crystal	space group	case	theory	atomic volume [Å³ per atom]	measured
AgSeO3	P2_1/m	+3% equibiaxial strain in (001)	DFT-HSE06	13.3	-
VIrRhZn	No. 44	-	DFT-r2SCAN	13.5	-
HfVSi$_2$O$_7$	No. 5	-	DFT-HSE06	11.7	-
Hf$_5$Pd$_3$	No. 123	-	SevenNet-0 (machine-learned potential)	19.3	-
cubic CaZrO3	Pm-3m	-	PET-MAD-S 1.6 (machine-learned potential)	13.9	volume = 12.99 Å³/atom (diffraction)
PdCuSn4	P4/mmm	-	MACE-MPA-0 (machine-learned potential)	23.6	-
BeZnSe2	R3m	-	DFT-r2SCAN	20.0	-
Ti2RhPtIn2	P-6m2	-	DFT (LDA)	16.2	-
InGaZnO4	R3m	-1% biaxial strain in the (0001) plane	vdW-DF-C09	11.8	-
Lu$_2$YAlO$_6$	No. 148	-	PET-MAD-S 1.6+D3(BJ) (machine-learned potential)	12.2	-
CuAl$_3$	No. 15	-	N12	14.6	-
PdB	P-3m1	-	MS0	10.8	-
Pt$_2$Cd$_3$	No. 164	-	MS-B86bl	19.8	-
Al$_3$PAs$_2$	No. 119	at 1 GPa	GFN1-xTB (tight binding)	21.2	-
Sn$_2$PbGe$_3$Te$_6$	No. 1	-	DFT-PBEsol	29.1	-
rock-salt HfN	-	+1.2% uniaxial strain along [111]	HISS+SOC	11.5	unstrained HfN (Fm-3m): volume = 11.53 Å³/atom (diffraction)
Nb$_6$Cu$_3$Ag	No. 38	-2.25% biaxial strain in the (010) plane	PET-OMat-S (machine-learned potential)	16.2	-
MgZn$_2$Ga$_3$	No. 65	-	PBEsol+D3(BJ)	15.7	-
Nb2Zr4B3C	C2	-	TM	15.5	-
MgCuZnCdSe$_4$	No. 82	at 4 GPa	DFT-r2SCAN	23.0	-
Ge$_3$C	No. 166	+2.4% biaxial strain in the (0001) plane	HISS	17.5	-
Ge3Si	Pmma	-1.5% biaxial strain in the (010) plane	DFT-PBEsol	21.5	-
V5Pt	Cmmm	-	DFT-PBEsol	13.2	-
Al6As5Sb	P-4m2	at 2 GPa	DFT-r2SCAN	23.3	-